ordered ZnSe0.5S0.5 [P-4m2], spin-paired calculation by DFT-r2SCAN -> atomic volume 21.1 Å3/atom
potassium periodate [I41/a] by DFT-r2SCAN -> atomic volume 17.2 Å3/atom; vs expt.: volume 17.49 Å³/atom (diffraction)
ordered Mg0.5Hg0.5SiAs2 [I-4] by r2SCANh -> atomic volume 23.5 Å3/atom
Ni24O72Sr23Zn [Cm] by r2SCAN+U -> atomic volume 12.1 Å3/atom
Sc3Zr2Sb3 [P63/mcm] by r2SCAN+rVV10 -> atomic volume 22.6 Å3/atom
FeGe2Mn3 [Ibam] by DFT-r2SCAN -> atomic volume 14.6 Å3/atom
InNbO3 [Fd-3m] by DFT-HSE06 -> atomic volume 14.7 Å3/atom
InS2Sb [R-3m] by r2SCAN+rVV10 -> atomic volume 24.6 Å3/atom
B4MoY [Pbam] by r2SCAN+rVV10 -> atomic volume 10.5 Å3/atom; vs expt.: volume 10.51 Å³/atom (diffraction)
eta-phase Fe2OTi4 by DFT-HSE06 -> atomic volume 13.3 Å3/atom; vs expt.: volume 12.82 Å³/atom (diffraction)
Ge2K2O7Pb2 [P-3] by DFT-r2SCAN -> atomic volume 17.6 Å3/atom
ordered CdSe0.75S0.25 [Pmn21] by HSE06+D3 -> atomic volume 26.9 Å3/atom
BaI4Pb [C2/m] by r2SCAN+rVV10 -> atomic volume 46.8 Å3/atom
ZrAl3-type Pd3Tl [I4/mmm] by DFT-r2SCAN -> atomic volume 16.5 Å3/atom
GePbSn2 [I-42d] by r2SCAN+rVV10 -> atomic volume 32.8 Å3/atom
CsCu2Se4V [Ama2] by r2SCANh -> atomic volume 27.0 Å3/atom